Computed values

When ordered Ga$_{0.375}$Al$_{0.625}$N (space group P1) (P1 configuration, 58% heteroatomic pairs) is calculated with r2SCAN meta-GGA, the total energy minus that of the Pm configuration in which 50% of pairs are unlike is -3.805 meV per atom.
We ran HSE06 hybrid DFT on La$_{4}$RhAg$_{3}$ (space group Pmm2) (ε$_{biax}$ = -0.75% in the (100) plane) and found that its calculated E$_{g}$ is 0.00 eV.
When calcium disilicide (space group P4$_{2}$/mnm) is calculated with r2SCAN meta-GGA, the calculated E$_{g}$ is 0.00 eV. Experiment gives CaSi2 (6-layer polytype, R-3m) a band gap of 0 eV (metallic, no gap).
We ran HSE06 hybrid DFT on NbCrN (space group P4/nmm) and found that its heat of formation is -0.53 eV per atom.
We ran r2SCAN+D3(BJ)-ATM on V$_{2}$Sn (space group Cmcm) and found that its electronic density of states near the Fermi level (within about 0.2 eV) is 0.697 states/eV per atom.
When Ge4SSe2Te (space group P2/m) (at 3 GPa) is calculated with DFT (PBEsol), the calculated E$_{g}$ is 0.00 eV.
When Zr2VSb (space group P4/mmm) is calculated with optB88-vdW, the electronic density of states near the Fermi level (within about 0.2 eV) is 0.789 states/eV per atom and the mean carrier speed at the Fermi energy is 3.015 10⁵ m/s.
We ran WC on Cs$_{2}$NiBr$_{5}$ (space group P4/mmm) (remark: doubtful: it includes the strain energy of another functional's geometry) and found that its heat of formation is -1.22 eV per atom.
We ran HISS+SOC on ordered Ga$_{0.25}$Al$_{0.75}$P$_{0.75}$As$_{0.25}$ (space group R3m) and found that its m$_{e}$* is 0.31 m0.
When W$_{2}$CoNi$_{2}$Si$_{4}$ (space group P3m1) is calculated with DFT (PBEsol), the bulk modulus B$_{0}$ is 200 GPa.
We ran r2SCAN meta-GGA on WCo3Si5 (space group I-4m2) (-0.8% biaxial strain in the (001) plane) and found that its electronic density of states near the Fermi level (within about 0.2 eV) is 0.257 states/eV per atom, its E(ε) − E(0) is 1.573 meV per atom and its average in-plane stress (tensile positive) is -2.395 GPa.
We ran DFT (PBEsol) on Cu3Pd3In2SnSb (space group Pm) (+1.5% biaxial strain in the (001) plane) and found that its electronic density of states near the Fermi level (within about 0.2 eV) is 0.284 states/eV per atom and its average in-plane stress (tensile positive) is 2.715 GPa.